Simulation summary

- CrSi (P213), (001) surface, 9.1 Å film: WC (remark: doubtful) work function Φ 4.33 eV; vs expt.: CrSi (P213): work function 3.47 eV (298 K)
- Si1 Zr3 (P4$_{2}$/n, #86), (100) face, film 10.9 angstroms in thickness: DFT (PBEsol) work function Φ 3.57 eV
- ordered Hf$_{0.5}$Zr$_{0.5}$As$_{2}$ (Pmn2$_{1}$, #31), (100) face, film 3.6 angstroms in thickness: DFT-LDA work function Φ 4.67 eV
- Re1 S1 Te1 (F-43m, #216), (001) face, film 5.0 angstroms in thickness: DFT (PBE) work function Φ 4.62 eV
- LaRhGe3 (I4mm), (100) surface, 6.6 Å film: WC work function Φ 3.87 eV
- PbSn3O8 (Cmmm), (010) surface, 3.5 Å film: revPBE+D3(BJ) work function Φ 6.36 eV
- BAlAsSb (R3m), (11-20) surface, 5.8 Å film: PBE+rVV10L work function Φ 4.95 eV
- SnSe (tin(II) selenide), (110) film, ≈11 Å thick, Se → Te substitution at the outermost Se sites: DFT (PBEsol) (remark: doubtful: the k-mesh, or the interpolation on it, may be too coarse) work function Φ 4.29 eV
- Pd (palladium) (Fm-3m, #225), (001) face, film 13.6 angstroms in thickness: DFT (PBEsol) work function Φ 5.24 eV; vs expt.: Pd (fcc, Fm-3m): work function 5.12 eV
- trigonal tellurium, (10-11) face, film 5.3 angstroms in thickness: HSE06 hybrid DFT work function Φ 5.44 eV; vs expt.: Te (A8, P3121): work function 4.73 eV (thermionic)
- ordered Hf$_{0.2}$Ti$_{0.8}$N (I4/m, #87), (001) face, film 8.7 angstroms in thickness: DFT (PBE) work function Φ 2.65 eV
- Co$_{2}$C (dicobalt carbide) (Pnnm, #58), (100) face, film 8.6 angstroms in thickness: DFT (PBEsol) work function Φ 4.66 eV
- C1 Ge3 (R3m, #160), (11-20) face, film 5.5 angstroms in thickness: DFT (PBEsol) work function Φ 4.67 eV
- Co1 Ga2 (P4/mmm, #123), (001) face, film 17.1 angstroms in thickness: vdW-DF-cx work function Φ 4.03 eV
- Nb1 S1 Se1 (R3m, #160), sheet, 4L: DFT-LDA (remark: doubtful) work function Φ 5.91 eV
- ordered Zr$_{0.25}$Ti$_{0.75}$ (P6$_{3}$/mmc, #194), (0001) face, film 7.0 angstroms in thickness: rev-vdW-DF2 work function Φ 4.58 eV
- As1 Ga1 Ta1 (C2, #5), (001) face, film 18.0 angstroms in thickness: DFT-LDA work function Φ 4.31 eV
- Co2 Ni1 Si6 (I4/mmm, #139), (101) face, film 7.4 angstroms in thickness: DFT (PBE) work function Φ 4.91 eV
- Mo1 S4 Zr1 (Pmma, #51), sheet, 2L: r²SCAN+rVV10 work function Φ 6.37 eV
- ScAu2 (I4/mmm), (001) surface, 4.4 Å film: DFT (PBE) work function Φ 4.62 eV
- Co1 Fe1 (Cmmm, #65), (100) face, film 5.6 angstroms in thickness: WC work function Φ 3.58 eV
- NiAl (nickel monoaluminide) (R-3m, #166), (11-20) face, film 8.1 angstroms in thickness: DFT-LDA work function Φ 4.36 eV; vs expt.: NiAl (CsCl structure (B2), Pm-3m): work function 4.81 eV ((110) face, photoemission low-energy cutoff)
- AgCuSn, (001) film, about 13 Å thick, with Sb for the outermost Sn: r2SCAN meta-GGA work function Φ 4.79 eV
- Pd1 S6 Ta2 (C2/m, #12), sheet, 1L nanosheet: PBE+D3(BJ) work function Φ 5.48 eV
- rock-salt tin monocarbide, (001) face, film 11.9 angstroms in thickness: PBE+SOC work function Φ 4.13 eV
- Nb1 Rh1, (110) film, ≈8 Å thick, Rh → Co substitution at the outermost Rh sites: DFT-LDA (remark: doubtful) work function Φ 4.39 eV
- Ag1 Al3 Cu1 (P3m1, #156), (11-20) face, film 4.2 angstroms in thickness: DFT (PBEsol) work function Φ 4.45 eV
- Mo (molybdenum) (Im-3m, #229), (001) face, film 6.3 angstroms in thickness: DFT (PBEsol) work function Φ 3.95 eV; vs expt.: work function 4.53 eV (bcc, single crystal, (001) face)
- TaNb2C3 (P-3m1), (10-10) surface, 10.9 Å film: DFT (PBEsol) work function Φ 4.11 eV
- Ag1 Al3, (010) film, approximately 12 Å thick, {110} in cubic notation, with cobalt replacing the outermost silver: DFT (PBE) work function Φ 4.23 eV
- WC-type molybdenum monophosphide, (11-20) face, film 4.8 angstroms in thickness: DFT-LDA work function Φ 4.95 eV
- Ni1 Pt1 (P-6m2, #187), (11-20) face, film 8.0 angstroms in thickness: DFT (PBEsol) work function Φ 5.14 eV